With PBE+U, we obtain for CaMn2Al2O7 (C2/c) a mean atomic volume of 13.8 Å³/atom. Calculations on TiSn2S3Se3 (P3m1, trigonal) (under biaxial strain of +0.8% in the (0001) plane) with PBE+D3(BJ) yield a strain energy per atom of 1.057 meV/atom and a mean in-plane normal stress in the tension-positive convention of 1.098 GPa. Calculations on Ag2InGaS4 (I-4) (+5.4% shear strain between [001] and [100]) with PBE yield a reciprocal of the direction-averaged inverse hole effective mass of 0.322 m_0, a strain energy per atom of 5.319 meV/atom and a tangential stress of 1.338 GPa. Calculations on niobium tungsten molybdenum oxide (Nb2WMoO8) (Cmm2, orthorhombic) with PET-OMat-S (machine-learned potential) (remark: doubtful: it relaxed to a cell whose proportions differ from the given one's by over 8%) yield a polycrystalline shear modulus in the Voigt-Reuss-Hill approximation of 74.71 GPa and a VRH-averaged elastic modulus E of 198.6 GPa. Calculations on rhombohedral GeSe with r2SCAN (remark: without LO-TO splitting) yield a highest optical phonon frequency at Γ of 187 cm⁻¹. Experiment gives GeSe (gamma, hexagonal layered, P63mc) a highest zone-centre phonon of 269 cm⁻¹ (Raman spectroscopy). With LDA, we obtain for FeCo2Pt intermetallic (P2/m, monoclinic) (shear strain of +1.12% between the [010] and [100] directions) a DOS near EF (about ±0.2 eV) of 0.988 states/eV per atom, an average Fermi velocity of 2.892 10⁵ m/s, a spin polarisation of the electronic states near the Fermi level of -45.05 %, a maximum atom-resolved spin moment of 2.556 μ_B, a strain energy per atom of 0.615 meV/atom and a tangential stress of 1.492 GPa. With rev-vdW-DF2, we obtain for FeCo3 (P4/mmm) a total magnetic moment per atom of 1.79 μB/atom. Calculations on Mn2PtPd (P4/mmm) with r2SCAN (remark: not the ground state; doubtful: it includes the strain energy of another functional's geometry) yield a ΔHf of -0.59 eV/atom. With r2SCANh, we obtain for Hf2ZrS3Se3 (P3m1, trigonal) (under biaxial strain of +1.5% in the (0001) plane) a calculated band gap of 1.22 eV. Calculations on an atomically thin sheet of BiSb3Se2Te4 (uniaxial strain εyy = +0.8%, y in-plane and ⊥ shortest lattice vector) with PBE yield an ionisation energy of 4.98 eV. Calculations on Mo2S3Se (P3m1, trigonal) with vdW-DF-cx yield an electron effective mass of 0.60 m_0. Calculations on MoVS2Se2 (P3m1) with PBE+D3(BJ) yield a total magnetic moment per atom of 0.13 μB/atom.